DFT results

| Compound | Symmetry | System | Functional | Remark | Result | measured |
|---|---|---|---|---|---|---|
| WMo2Se2S4 | P3m1 | S vacancy (VS), 1b site (1/3, 2/3, 0.42) | r2SCAN+rVV10 with HSE06 band edges | - | transition level above valence band (0/-1) 0.91 eV; transition level below conduction band (0/-1) 0.24 eV | - |
| Ba2LaFe3O9 | P-3m1 | (01-12) slab, outermost layer half a plane of O, subsurface BaFeO, from the bulk band edges | DFT (r2SCAN) | - | ionization potential 4.98 eV | - |
| Ba2LaTaO6 | C2/m | Ba vacancy (VBa) | r2SCAN with HSE06 band edges | further charges may be stable | unpaired electrons (charge +2) 0.00; unpaired electrons (charge -1) 1; unpaired electrons (charge -2) 0.00 | - |
| double perovskite Sr2YSbO6 | - | Sr vacancy (VSr) | r2SCAN with HSE06 band edges | - | emission width at 300 K (electron capture at charge -1) 0.70 eV | - |
| In2AlSb3 | I-4m2 | Mn on In's site | r2SCAN+rVV10 with HSE06 band edges | - | unpaired electrons (charge 0) 4; unpaired electrons (charge -1) 5 | - |
| perovskite LaScO3 | - | Mg on the La site (MgLa), growth conditions most conducive to defect formation | r2SCAN with HSE06 band edges | - | formation energy with Fermi level in mid gap 0.50 eV | - |
| zincblende MgTe | - | F on the Te site (FTe) | DD-RSH-CAM | further charges may be stable | transition level above valence band (+1/-1) 2.86 eV; transition level below conduction band (+1/-1) 1.18 eV | - |
| ordered MgTe0.25Se0.5S0.25 | P-4m2 | interstitial H atom (H_{i}), growth conditions most conducive to defect formation | r2SCAN+rVV10 with HSE06 band edges | - | formation energy with Fermi level at valence band top (charge +1) 0.73 eV; formation energy with Fermi level at valence band top (charge -1) 3.07 eV | - |
| Sr3Ga3N5 | P-1 | (010) surface, ending in N over Sr | DFT (r2SCAN) | - | outer atoms move out from slab middle (N) -0.48 Å | - |
| ScAlGe | Cmcm | (010) slab, outermost layer half a plane of Al, subsurface Ge | DFT (r2SCAN) | - | surface energy 1.31 J/m² | - |
| macedonite (PbTiO3) | - | interstitial Fe atom (Fe_{i}), growth conditions most conducive to defect formation | r2SCAN with HSE06 band edges | further charges may be stable | formation energy with Fermi level in mid gap 1.25 eV | - |
| RbGdSe2 | R-3m | (0001) slab, outermost layer half a plane of Rb, subsurface Se, from the bulk band edges | hybrid DFT (HSE06) | - | ionization potential 2.14 eV | - |
| calcite-type ScBO3 | - | Sc interstitial (Sc_{i}) | hybrid DFT (HSE06) | - | transition level above valence band (+3/+2) 4.44 eV; transition level below conduction band (+3/+2) 1.85 eV | - |
| 4H-SiC | - | complex formed by Be on the Si site and Mg on the Si site (BeSi–MgSi) | DFT (r2SCAN) | Be_Si–Mg_Si(-4) may not be converged | binding energy (positive if they attract) (Be_Si(-2) + Mg_Si(-2) → Be_Si–Mg_Si(-4)) -1.83 eV | - |
| ordered Cd0.5Zn0.5Se | P3m1 | (11-20) slab, outermost layer CdZnSe2, subsurface CdZnSe2, from the bulk band edges | r2SCAN+rVV10 | - | ionization potential 5.79 eV | - |
| wurtzite GaN | - | complex formed by Ge on the Ga site and Sn on the Ga site (GeGa–SnGa) | hybrid DFT (HSE06) | - | binding energy (positive if they attract) (Fermi level at the valence band's top) -0.46 eV; binding energy (positive if they attract) (Fermi level at mid-gap) -0.46 eV; binding energy (positive if they attract) (Fermi level at the conduction band's bottom) -0.46 eV; binding energy (positive if they attract) (between neutral defects) -0.46 eV | - |
| orthorhombic Bi2Se3 | Pnma | Bi vacancy (VBi), 4c site (0.01, 0.25, 0.17), most favorable growth conditions for this defect | r2SCAN+rVV10 with HSE06 band edges | - | formation energy with Fermi level at valence band top (charge +3) -0.50 eV; formation energy with Fermi level at valence band top (charge +2) 0.31 eV; formation energy with Fermi level at valence band top (charge +1) 0.32 eV; formation energy with Fermi level at valence band top (charge 0) 1.58 eV; formation energy with Fermi level at valence band top (charge -1) 2.04 eV; formation energy with Fermi level at valence band top (charge -2) 3.23 eV | - |
| C16H15NO3S2 | P-1 | O vacancy (VO), 2i site at (0.31, 0.59, 0.28) | r2SCAN+rVV10 with HSE06 band edges | - | unpaired electrons (charge 0) 0.00; unpaired electrons (charge -1) 1 | - |
| La5V3O7S6 | Pmmn | (011) slab, outermost layer S, subsurface O (out of OS), V (out of VO), half a plane of La, O (out of VO), LaOS, S (out of OS) and O | DFT (r2SCAN) | - | tensile surface stress averaged over directions -0.3 N/m | - |
| Mg3ZnO4 | Pm-3m | F on O's site, site 3d at 0.5 0 0 | hybrid DFT (HSE06) | - | transition level above valence band (+1/0) 4.17 eV; transition level below conduction band (+1/0) 0.03 eV | - |
| CaGa2P2 | P6_3/mmc | N on the P site (NP) | r2SCAN with HSE06 band edges | - | unpaired electrons (charge 0) 0.00; unpaired electrons (charge -1) 1 | - |
| AgAuO2 | P2_1/c | Ag-on-Au antisite (AgAu), μi fixed by the host's decomposition phases | r2SCAN with HSE06 band edges | further charges may be stable | formation energy with Fermi level in mid gap 0.17 eV | - |
| OsTe2 | Pnnm | self-trapped electron | DFT (r2SCAN) | no self-trapped carrier was found | trapping energy 0.00 eV | - |
| Y4Zr3O12 | P-1 | interstitial H atom (H_{i}), growth conditions most conducive to defect formation | r2SCAN with HSE06 band edges | further charges may be stable | formation energy with Fermi level at valence band top (charge +1) -1.92 eV; formation energy with Fermi level at valence band top (charge -1) 5.12 eV | - |
| Cu3Sb0.25As0.75S4 | I-42m | random alloy | DFT (r2SCAN) | - | mixing energy 1.9 meV/atom; interaction parameter 0.083 eV per shared site; density 4.57 g/cm³; volume above Vegard's law 0.0 % | - |
| In2Ti2O7 | C2/m | Cl on O's site, site 8j at 0.23 0.17 0.21 | r2SCAN with HSE06 band edges | further charges may be stable | transition level above valence band (+1/0) 3.79 eV; transition level below conduction band (+1/0) 1.08 eV | - |
| K2ReOCl5 | Pnma | (001) surface, ending in Cl over O, Cl and Cl | r2SCAN+rVV10 | - | filled surface states above valence top 0.16 eV; tensile surface stress averaged over directions 0.0 N/m | - |
| Ca4Al2Si2O11 | C2 | Ca vacancy (VCa), at (0, 0, 0), Wyckoff 2a | hybrid DFT (HSE06) | - | transition level above valence band (0/-1) 0.54 eV; transition level below conduction band (0/-1) 6.03 eV; transition level above valence band (-1/-2) 1.15 eV; transition level below conduction band (-1/-2) 5.42 eV | - |
| Cu2HfTe3 | C2/m | I on the Te site (ITe), 4i site at (0.42, 0, 0.64) | r2SCAN with HSE06 band edges | - | transition level above valence band (+1/0) 0.49 eV; transition level below conduction band (+1/0) 0.06 eV | - |
| RbCuNpS3 | Cmcm | - | DFT (r2SCAN) | - | volume 25.0 Å³ per atom | volume = 24.26 Å³/atom (100 K, diffraction) |
| Zn4BeS5 | I-4m2 | (001) slab, outermost layer half a plane of Be, subsurface S, from the bulk band edges | hybrid DFT (HSE06) | - | ionization potential 6.56 eV | - |
| fluorite CaF2 | - | complex formed by La on the Ca site and O on the F site (LaCa–OF) | hybrid DFT (HSE06) | the host may rearrange around La_Ca–O_F(-2); the host may rearrange around La_Ca(-2); some electrons of La_Ca(-2) may be the host's own; a lower state of La_Ca(-2) may be missing | binding energy (positive if they attract) (Fermi level at the conduction band's bottom) -0.04 eV | - |